First-principles data

## ZrMoSiGe (space group P4/mmm)
PET-OMAD-S (machine-learned potential) results
Hill shear modulus: 35.50 GPa
E_VRH: 98.84 GPa

## 2H-copper indium oxide (space group P6_3/mmc, No. 194), -2% biaxial strain in the (0001) plane
PBEsol results
lowest zone-center optical phonon frequency (negative if imaginary): 36.57 cm⁻¹

## LaYAl2O6 (space group R32), +1.2% uniaxial strain along [11-20]
r2SCAN results
remark: doubtful: the cells may differ in a second way, such as a distortion that only some of them made, so their differences needn't come from the stated change
computed lowest direct bandgap: 4.789 eV

## HfTiN2 (space group P-6m2)
PET-OMAD-S (machine-learned potential) results
stiffness matrix element C44: 119.9 GPa
Poisson's ratio (Hill): 0.246
v_L (polycrystal): 6.573 km/s
polycrystalline transverse sound velocity: 3.817 km/s
elastic-constant Debye temperature T_D: 578.7 K

## SiIn (space group Fm-3m, No. 225)
PBE results
DOS within ~0.2 eV of E_F: 0.476 states/eV per atom
Fermi velocity averaged over the Fermi surface: 12.39 10⁵ m/s

## In4Al2Sb2PN3 (space group Pm, No. 6)
MACE-MPA-0 (machine-learned potential) results
lowest zone-center optical phonon frequency (negative if imaginary): 15.51 cm⁻¹

## wurtzite CdSe (space group P63mc)
Stillinger-Weber (force field) results
average volume per atom: 28 Å³ per atom
experiment: volume = 28.05 Å³/atom (diffraction)

## InCu7O4 (space group C2/m, No. 12)
MACE-MPA-0 (machine-learned potential) results
Hill shear modulus: 8.01 GPa
E_VRH: 23.10 GPa
Poisson's ratio (Hill): 0.441
v_L (polycrystal): 3.575 km/s
polycrystalline transverse sound velocity: 1.158 km/s
elastic-constant Debye temperature T_D: 161.2 K